We ran PBEsol on ZrSi (zirconium silicide) (Fm-3m) and found that its mean atomic volume is 19.0 Å3/atom. In experiments on ZrSi (Cmcm), the volume is 17.49 Å³/atom (diffraction).

When Zr3Co4Ge4 (Immm) is calculated with PBEsol, the electronic density of states near the Fermi level (within about 0.4 eV) is 0.740 states/eV per atom, the Voigt–Reuss–Hill shear modulus is 94.83 GPa, the Young's modulus E in the Hill approximation is 242.2 GPa, the ν_VRH is 0.277, the vL (polycrystal) is 6.078 km s⁻¹ and the transverse acoustic velocity vT in polycrystalline form is 3.376 km s⁻¹.

We ran PBEsol on InAlS3 (indium aluminum sulfide) (R3c) and found that its B0 is 88 GPa.

We ran PET-OMAD-S+D3(BJ) (machine-learned potential) on BiSb3S6 (Cm) (at 1.5 GPa) and found that its mean atomic volume is 22.5 Å3/atom.

When intermetallic MoAl2 (Pmmn) is calculated with PBEsol+DMFT, the largest local d moment surviving at long times in the paramagnet is 0.000 Bohr magnetons, the maximum equal-time d-shell moment is 1.744 Bohr magnetons and the quasiparticle mass renormalization is 1.062.

When La4Lu2O9 (lanthanum lutetium oxide) (P3m1) is calculated with rev-vdW-DF2, the calculated E_gap is 3.70 eV.

We ran PBEsol on Ca2ScAuO6 (calcium scandium gold oxide) (Fm-3m) and found that its lowest zone-center optical phonon frequency (negative if imaginary) is -227.7 cm^-1, its mean high-frequency relative permittivity is 5.723, its n_avg (long-wavelength limit, mean over directions) is 2.392 and its optical birefringence (extraordinary minus ordinary) is 0.000.

We ran rVV10 on intermetallic BaRhNiGa2 (I-4m2) and found that its mean atomic volume is 21.2 Å3/atom.

When K (Im-3m) is calculated with r2SCAN, the electronic density of states near the Fermi level (within about 0.2 eV) is 0.708 states/eV per atom, the Fermi velocity averaged over the Fermi surface is 8.887 10⁵ m/s, the Drude plasma energy ħω_p averaged over directions is 4.242 eV and the ⟨ρλ⟩ (orientational average) is 22.92 10⁻¹⁶ Ω m². When it is measured, the plasma energy is 3.94 eV (from optical plasma edge, core polarisation neglected).

When wurtz-stannite Ag2ZnSiS4 (under biaxial strain of -2% in the (001) plane) is calculated with SCAN+rVV10, the calculated E_gap is 1.79 eV. In experiments on unstrained Ag2ZnSiS4 (Pc), the optical gap is 3.28 eV (at an unstated temperature, by diffuse reflectance spectroscopy).

We ran r2SCAN on intermetallic WNi3 (Pm-3n) (remark: doubtful) and found that its electron-phonon coupling constant λ is 0.183 and its electron mean free path at 300 K is 22.73 nm.

When K2TeCl4 (I4/mmm) is calculated with r2SCAN, the mean atomic volume is 31.3 Å3/atom.